Computed values

DFT-PBEsol run on gallium niobate (C2/m, No. 12) finished: volume = 12.5 Å³/atom; vs observed: GaNbO4 (C2): volume 12.59 Å³/atom (diffraction)
SevenNet-l3i5 (machine-learned potential) run on indium gallium aluminum nitride InGaAlN₃ (P2₁, No. 4) finished: volume = 12.6 Å³/atom